Task: estimate the DFT-PBEsol result for TaAs (I4_1md).
Answer: K_0 191 GPa

Q: What does DFT-PBE give for Ca4BiNbS8 (C2/m)?
A: The K_0 is 43 GPa.

Task: estimate the PET-OMat-S (machine-learned potential) result for NiPtRu2 (P-6m2).
Answer: K_0 263 GPa

Task: estimate the DFT-PBE result for cubic Al3Zr.
Answer: K_0 103 GPa

Q: What does PET-OMAD-S (machine-learned potential) give for CdBi2S4 (I-42d)?
A: The K_0 is 50 GPa.

Q: What does SevenNet-0 (machine-learned potential) give for Sb2Hf2O7 (Fd-3m)?
A: The K_0 is 160 GPa.

Q: What does GFN1-xTB (tight binding) give for zinc-blende TiN?
A: The K_0 is 216 GPa.
In experiments on TiN (Fm-3m), the bulk modulus is 282 GPa (powder, radial X-ray diffraction in a diamond-anvil cell at 54.7 degrees).

Q: What does DFT-PBE give for PtAl2 (I4/mmm)?
A: The K_0 is 146 GPa.

Task: estimate the DFT-PBE result for HgCd2S3 (Imm2).
Answer: K_0 53 GPa

Task: estimate the MACE-MPA-0 (machine-learned potential) result for ordered Ta0.75Nb0.25N (P3m1).
Answer: K_0 227 GPa

Task: estimate the PET-OMat-S (machine-learned potential) result for CuCoLaSi2 (I-4m2).
Answer: K_0 111 GPa

Q: What does PET-OMat-S (machine-learned potential) give for Sc3PbC (Pm-3m)?
A: The K_0 is 96 GPa.

Task: estimate the SevenNet-0 (machine-learned potential) result for Ni4PtMn5 (P4/mmm).
Answer: K_0 160 GPa

Task: estimate the PET-MAD-S 1.6 (machine-learned potential) result for SnSi2Ge3 (Cm) (Cm order with 44% unlike pairs).
Answer: K_0 66 GPa

Q: What does PBE+D3(BJ) give for ordered AlTe0.25Se0.5S0.25 (P3m1)?
A: The K_0 is 30 GPa.

Task: estimate the PET-MAD-S 1.6 (machine-learned potential) result for ordered In0.75Ga0.25P0.25Sb0.75 (Pmm2).
Answer: K_0 48 GPa